First-principles data

LDA run on L12 ZrRh3 finished: calculated electronic band gap = 0.00 eV
PBEsol run on ordered Cd0.5Zn0.5O (space group P-4m2) (remark: without LO-TO splitting) finished: highest optical phonon frequency at Γ = 495 cm-1
LDA run on Fe7W (space group Im-3m) finished: net magnetization = 1.67 μ_B/atom
Stillinger-Weber (force field) run on ordered Cd0.2Zn0.8Se (space group R3m), biaxially strained by -1.5% in the (0001) plane finished: energy relative to the unstrained structure = 4.054 meV atom⁻¹, average of the two in-plane principal stresses (tension taken as positive) = -1.796 GPa
PBE run on PdAuSn8 (space group C222), +1% biaxial strain in the (001) plane finished: volume = 25.7 A^3/atom
r2SCAN run on SrIr2 (space group Fd-3m) (remark: without LO-TO splitting) finished: highest optical phonon frequency at Γ = 188 cm-1
GFN1-xTB (tight binding) run on TaWMo2S8 (space group P3m1) (remark: doubtful: it relaxed to a cell whose proportions differ from the given one's by over 8%) finished: compression modulus = 58 GPa
rigid-ion Morse (force field) run on ordered Sn0.25Si0.75O2 (space group P3) (remark: without LO-TO splitting) finished: highest optical phonon frequency at Γ = 1082 cm-1
PBE run on NbMoN2 (space group Imm2), +1.5% biaxial strain in the (001) plane finished: D(E) averaged from about 0.2 eV below to about 0.2 eV above EF = 0.376 states/eV per atom
LDA run on Sr3CdIrO6 (space group R-3c), under biaxial strain of +1.6% in the (0001) plane, other dimensions fixed finished: net magnetization = 0.08 μ_B/atom
PBE+U run on Fe2TaNbO8 (space group Imm2) (remark: not the ground state) finished: maximum site-projected spin moment = 3.962 Bohr magnetons
PBEsol run on TiTa4VC4 (space group C2/m), biaxially strained by +2% in the (001) plane finished: distance from titanium to the furthest atom in its first coordination sphere = 2.197 angstrom, strain along the (001) plane normal = -1.172 %
PBEsol run on MoMn (space group Cmmm) finished: volume = 13.2 A^3/atom
PBEsol run on Y3Sc2In3N8 (space group Cm) finished: mh* (harmonic average over directions) = 0.507 m_0
PBEsol run on HfNb3O8 (space group Immm), -2.4% biaxial strain in the (001) plane finished: volume = 11.4 A^3/atom
PBEsol run on lanthanum scandate (space group P2/m) finished: me* = 1.28 m_0
PBE+U run on CsKCoF5 (space group Cmcm) finished: volume = 19.9 A^3/atom
PBE run on Ti3Ta2Ru4Cu (space group P4mm) finished: volume = 15.1 A^3/atom
r2SCAN run on La2Y2Lu2O9 (space group P3m1) finished: calculated minimum direct band gap = 4.194 eV
r2SCAN run on HfZrO4 (space group P-4m2), -0.5% uniaxial strain along [001] finished: calculated minimum direct band gap = 4.760 eV
r2SCAN run on spinel Sn3N4 (space group Fd-3m) (remark: doubtful) finished: mh* (harmonic average over directions) = 0.831 m_0
PBE run on InAlO3 (space group P63/mmc) finished: volume = 11.3 A^3/atom
MACE-MPA-0 (machine-learned potential) run on orthorhombic MnAl6 finished: volume = 15.0 A^3/atom
PBEsol run on VAsBr (space group Cmmm), under 2 GPa finished: lattice parameter a = 8.526 angstrom, unit cell dimension b = 8.847 angstrom, unit-cell parameter c = 3.204 angstrom, mass per unit volume = 5.654 g/cm³, average distance from each atom to its closest neighbor = 2.426 angstrom, min. Br–1NN distance = 2.451 angstrom
MACE-MPA-0 (machine-learned potential) run on NbMo2N3 (space group P-3m1) finished: compression modulus = 380 GPa
PBE run on La2YLuO6 (space group P3m1) finished: lowest zone-center optical phonon frequency (negative if imaginary) = 60.83 cm-1, ⟨ε∞⟩ = 4.560, directionally averaged long-wavelength refractive index = 2.135, birefringence Δn (ne − no) = -0.021
r2SCAN run on Zr3Ge2SiN8 (space group Pm) finished: mass per unit volume = 4.614 g/cm³, average distance from each atom to its closest neighbor = 1.876 angstrom, lattice parameter a = 8.344 angstrom, unit cell dimension b = 3.231 angstrom, unit-cell parameter c = 8.345 angstrom, lattice angle β of the conventional cell = 116.6 °
PBEsol run on Ni3GeSi (space group Cmcm) finished: lattice parameter a = 3.248 angstrom, unit cell dimension b = 10.94 angstrom, unit-cell parameter c = 6.848 angstrom, mass per unit volume = 7.556 g/cm³, average distance from each atom to its closest neighbor = 2.320 angstrom, min. Ni–1NN distance = 2.295 angstrom
HSE06@PBE run on h-boron nitride, uniaxially strained by -1.6% along [11-20] (remark: doubtful: the cell may not be fully relaxed) finished: calculated electronic band gap = 4.84 eV; vs observed: unstrained BN (hexagonal layered, P63/mmc): band gap = 6.08 eV (two-photon excitation spectroscopy)
PBE run on HfTaSi2 (space group Cmmm) finished: D(E) averaged from about 0.2 eV below to about 0.2 eV above EF = 0.495 states/eV per atom, mean Fermi speed = 5.238 10⁵ m/s
PBEsol run on calcium tin oxide (space group Pm-3m), at the lattice parameters of PbSnO3 finished: compression modulus = 134 GPa; vs observed: CaSnO3 (Pnma): bulk modulus = 163 GPa (high-pressure diffraction)
r2SCAN run on In3Te2S (space group P-3m1), -1.5% biaxial strain in the (0001) plane finished: calculated electronic band gap = 0.00 eV